At the PET-OMat-S (machine-learned potential) level, zinc-blende GaN [F-43m] shows a volume per atom of 12 Å3/atom. Experiment gives GaN (P63mc) a volume of 11.52 Å³/atom (diffraction).

At the PET-OMat-S (machine-learned potential) level, Ca$_2$Hf$_2$SnCl$_5$ [Immm] shows a volume per atom of 24 Å3/atom.

At the r2SCAN meta-GGA level, Al4HfZrC5 [R3m] (-0.75% biaxial strain in the (0001) plane) shows a volume per atom of 12 Å3/atom.

According to DFT (PBE), B1 CsF ((001)-plane biaxial strain: +1%) has a volume per atom of 29 Å3/atom. In the lab, unstrained CsF (Fm-3m) shows a volume of 27.11 Å³/atom (diffraction).

At the WC level, Ru$_2$PtNi [P3m1] shows a volume per atom of 13 Å3/atom.

According to DFT (PBE), ordered CaZr$_{0.5}$Ti$_{0.5}$O$_3$ [P4/mmm] has a volume per atom of 13 Å3/atom.

According to DFT (PBE), Ba$_2$ScNbO$_6$ [P4/mmm] has a volume per atom of 14 Å3/atom.

At the PET-OMat-S (machine-learned potential) level, Ni4MgGe [P-6m2] (at 15 GPa) shows a volume per atom of 11 Å3/atom.

At the DFT (PBEsol) level, Ir$_3$Ge$_7$ [Im$\bar{3}$m] (uniaxially strained by -1% along [001]) shows a volume per atom of 16 Å3/atom.

At the MACE-MPA-0 (machine-learned potential) level, InCu$_3$O$_2$ [Pmma] shows a volume per atom of 16 Å3/atom.

At the DFT (PBEsol) level, B2 TiZn shows a volume per atom of 15 Å3/atom.

According to PET-OMat-S (machine-learned potential), PbCdSSe [P6$_3$mc] has a volume per atom of 30 Å3/atom.

According to PET-OMat-S+D3(BJ) (machine-learned potential), ScAsSe$_2$Te [R3m] has a volume per atom of 24 Å3/atom.

At the EAM (force field) level, CoAl$_7$ [P2/m] shows a volume per atom of 16 Å3/atom.

At the rev-vdW-DF2 level, Al$_2$Ga$_3$N$_3$As$_2$ [R3m] shows a volume per atom of 16 Å3/atom.

At the MACE-MPA-0 (machine-learned potential) level, Sc2SrSnO6 [R3] shows a volume per atom of 13 Å3/atom.

At the PBE+D3(BJ) level, TaMoSe$_4$ [P$\bar{3}$m1] ((0001)-plane biaxial strain: -1.5%) shows a volume per atom of 20 Å3/atom.

According to DFT-LDA, In$_5$GaN$_6$ [Cm] has a volume per atom of 14 Å3/atom.

At the r2SCAN meta-GGA level, KSrZrNbO$_6$ [F$\bar{4}$3m] shows a volume per atom of 14 Å3/atom.

At the DFT (PBEsol) level, KLi$_3$GeO$_4$ [P$\bar{1}$] ((001)-plane biaxial strain: -1%) shows a volume per atom of 11 Å3/atom.

According to DFT (PBEsol), ordered Ga$_{0.6}$Al$_{0.4}$Sb [R3m] (uniaxially strained by +1.5% along [1$\bar{1}$00]) has a volume per atom of 29 Å3/atom.

According to DFT (PBEsol), wurtzite AlP has a volume per atom of 21 Å3/atom.

According to r2SCAN+SOC, Hf$_2$Li [I4/mmm] has a volume per atom of 21 Å3/atom.

According to MACE-MPA-0+D3(BJ) (machine-learned potential), CuMn$_2$BiSe$_4$ [Cm] has a volume per atom of 24 Å3/atom.

At the DFT-LDA level, CrNiAs [P-62m] (-1.5% uniaxial strain along [11-20]) shows a volume per atom of 12 Å3/atom. Experiment gives unstrained CrNiAs (P-62m) a volume of 13.09 Å³/atom (diffraction).

At the DFT-LDA level, Sr2H3I [P-3m1] shows a volume per atom of 18 Å3/atom.

According to DFT (PBEsol), ordered Sn$_{0.5}$Ge$_{0.25}$Si$_{0.25}$ [R3m] ((0001)-plane biaxial strain: +2.4%) has a volume per atom of 29 Å3/atom.

According to PBE+D3(BJ), high quartz (SiO$_2$) has a volume per atom of 14 Å3/atom. As measured, it has a volume of 13.23 Å³/atom (diffraction).

According to GFN1-xTB (tight binding), ordered In$_{0.5}$Ga$_{0.25}$Al$_{0.25}$N [Pc] ((001)-plane biaxial strain: +0.8%) has a volume per atom of 15 Å3/atom.

At the DFT (PBE) level, Te$_2$MoO$_9$ [Cmmm] shows a volume per atom of 15 Å3/atom.

At the optB88-vdW level, TiSSe [P3m1] shows a volume per atom of 21 Å3/atom.

At the rVV10 level, PbGeSe$_3$ [P3m1] shows a volume per atom of 26 Å3/atom.